Calculated properties

Compound; Space group; System; Theory; Remark; Result; observed
Sr2Ni3Ge5; Ibam; -; DFT-r2SCAN; -; "second-largest principal plasma energy ħω_p as a fraction of the largest 0.99; α_sol (flat surface) 41 %; daylight transmittance at a film thickness of 200 nm 0.00 %; plasmonic quality factor −ε_1/ε_2 at 555 nm 0.12; R(555 nm) 46 %; absolute reflectance anisotropy between polarizations at 555 nm 18 points"; -
Cu2B2Te3Se; C2; -; DFT-r2SCAN; -; "density 6.21 g cm⁻³; energy relative to the most stable decomposition products 172 meV/atom; E_coh per atom 3.64 eV atom⁻¹"; -
Ag2HgSiSe4; Pmn21; -; DFT-HSE06; -; formation energy per atom -0.38 eV atom⁻¹; -
copper nickel vanadium oxide (CuNiV4O12); C2; -; DFT-HSE06; -; "cutoff MFP giving half of the total lattice thermal conductivity at 300 K by the BTE with the HSE06 hybrid functional 8.6 nm; four-phonon scattering rate normalized to the total rate for heat-carrying phonons at 300 K (BTE at the HSE06 level) 19.9 %"; -
ordered PbSe0.5S0.5; R-3m; temperature: 600, bands: hse06, doping: 20; r2SCAN's bands fitted to HSE06's (with spin-orbit coupling); -; E_g used (HSE06+SOC, < 0 for band overlap) 0.30 eV; -
yttrium uranium oxide (Y9U5O28); P-1; (10-3) surface; DFT-r2SCAN; -; surface formation energy 0.87 J m⁻²; -
γ-GeTe; Pnma; -; perturbation theory (r2SCAN); -; ε_∞ (AMSET input) 17.8; -
zircon-type LuVO4; I41/amd; temperature: 300; DFT-HSE06; -; HSE06 lattice thermal conductivity κ_lat in the c direction at 300 K from the phonon Boltzmann equation 7.39 W/(m·K); thermal conductivity = 9.77 W/(m K) (zircon type, along c)
wulfenite (PbMoO4); -; -; Boltzmann equation in the hybrid HSE06; -; "relative coherence contribution to the lattice thermal conductivity at 300 K (BTE, HSE06) 40.52 %; ratio of maximum to minimum directional lattice thermal conductivity at 300 K from the Boltzmann transport equation with HSE06 1.14; lattice contribution to the thermal conductivity at 300 K, minimized over direction (Boltzmann equation, HSE06 hybrid functional) 0.80 W/(m·K); mean frequency-normalised phonon linewidth at 300 K from HSE06 Boltzmann transport 7.95 %; HSE06 lattice thermal conductivity κ_lat at 300 K, averaged over x, y and z 0.881 W/(m·K)"; thermal conductivity = 1.5 W/(m K) (same along a and c)
samarium manganese silicide (SmMnSi); P4/nmm; -; DFT-r2SCAN; -; mean absorption cross section per unit volume of a small sphere in water at wavelengths from 400 to 700 nm 15.4 μm² per μm³; -
ordered Mg0.2Cd0.8O; P-6m2; -; DFT-r2SCAN; -; net magnetic moment μ 0.00 Bohr magnetons per atom; -
potassium scandium molybdenum oxide (KScMo2O8); P-3m1; (10-12) surface; r2SCAN+rVV10; -; surface formation energy 0.44 J m⁻²; -
lithium tin selenide (Li3Sn4Se8); C2/m; (001) surface; r2SCAN+rVV10; -; surface formation energy 0.39 J m⁻²; -
cesium platinum selenide (Cs2Pt3Se4); Fmmm; -; Boltzmann equation in r2SCAN; -; "Wigner coherence term as a fraction of the total lattice thermal conductivity at 300 K (r2SCAN, Boltzmann transport) 4.23 %; ratio of κ_L in the most conductive direction to that in the least conductive at 300 K (Boltzmann transport, r²SCAN) 9.71; smallest eigenvalue of the κ_L tensor at 300 K (r2SCAN-BTE) 0.28 W/(m·K); r2SCAN average phonon linewidth-to-frequency ratio at 300 K 1.4 %; average lattice thermal conductivity at 300 K (r2SCAN) 1.81 W/(m·K)"; -
intermetallic Ti2Al3; P4/m; -; DFT-r2SCAN; -; "net transport spin polarization along the majority-spin direction 0.00 %; lowest intraband plasma frequency over all polarization directions 3.06 eV; free-carrier plasma frequency along the direction where it is highest 3.42 eV; electron mean free path–resistivity product λρ_0 16.0 10⁻¹⁶ Ω m²; best-axis ρλ product 15.7 10⁻¹⁶ Ω m²; worst-axis ρλ product 16.1 10⁻¹⁶ Ω m²"; -
Cu2ZnSiTeS3; Pmn21; -; DFT-r2SCAN; -; "rigidity modulus 35 GPa; Young's modulus 90 GPa"; -
magnesium cobalt fluoride (MgCoF6); R-3; -; HSE06 with independent particles, at long wavelengths; -; "HSE06 independent-particle birefringence in the long-wavelength limit 0.004; independent-particle refractive index n(λ → ∞) from the HSE06 band structure 1.65"; -
beta-Li3PO4; -; -; DFT-r2SCAN; -; "optical permittivity ε_opt 2.44; lowest optical phonon frequency at Γ 163 1/cm; top of the phonon spectrum at Γ with the LO–TO correction applied 1141 1/cm; mean wavenumber of the polar vibrational modes 458 1/cm"; -
NaLiGa2Si4O12; C2; -; DFT-HSE06; -; "calculated min. direct gap 6.62 eV; calculated band gap with SOC 6.47 eV"; -
zinc beryllium selenide (ZnBeSe2); P-4m2; -; DFT-r2SCAN; -; formation energy per atom -0.87 eV atom⁻¹; -
NaInSi2O6 clinopyroxene; -; -; r2SCAN+rVV10; -; cell volume per atom 11.5 Å³ per atom; volume = 11.59 Å³/atom (diffraction)
potassium sodium gallium arsenide (K2NaGaAs2); Ibam; -; DFT-r2SCAN; -; calculated min. direct gap 1.41 eV; -
calcium magnesium nitride (CaMg2N2); P-3m1; gap: HSE06; the Bethe-Salpeter equation (on r2SCAN's bands); -; "BSE-calculated electron–hole binding energy of the lowest-lying spin-singlet exciton 0.125 eV; energy of the first bright exciton relative to the lowest singlet exciton 0.000 meV; offset above S_1 of the lowest singlet exciton that is not optically dark 0.000 meV; first bright exciton's total oscillator strength 0.29 per nm³; lowest bright exciton oscillator strength for optimally polarised light 0.9 per nm³"; -
intermetallic Ba2Hg; I4/mmm; -; vdW-DF3-opt2; -; net magnetic moment μ 0.00 Bohr magnetons per atom; -
thallium scandium selenide (Tl3ScSe3); P21/m; (20-1) surface; r2SCAN+rVV10; -; surface formation energy 0.29 J m⁻²; -
strontium bismuth nitride (Sr5Bi3N); P63/mcm; -; r2SCAN+rVV10; -; B_0 38 GPa; -
Ba3ZnTiWO9; P3m1; -; r2SCANh, of the electrons alone, at long wavelengths; -; "Δn 0.046; index of refraction (n) 2.121"; -
tin vanadium oxide (SnVO4); Cmmm; -; Boltzmann equation in the hybrid HSE06; -; "off-diagonal share of the phonon thermal conductivity at 300 K calculated with HSE06 2.35 %; HSE06 average phonon linewidth-to-frequency ratio at 300 K 2.2 %"; -
BaY2O2; I4/mmm; -; r2SCAN+rVV10, for the best-conducting or the mean polarisation; above a zero of ε1 at 0.40 eV that is too damped to count; energy of the first plasmon for the polarisation of highest conductivity or averaged over polarisations 11.51 eV; -
Ag2SiSeS2(010) surface; Cmc21; -; r2SCAN+rVV10; -; surface formation energy 0.40 J m⁻²; -
half-Heusler YPdSb; -; -; DFT-r2SCAN; -; net magnetic moment μ 0.00 Bohr magnetons per atom; -
neodymium aluminum germanide (Nd3AlGe3); Cmcm; -; DFT-r2SCAN; -; cell volume per atom 23.7 Å³ per atom; -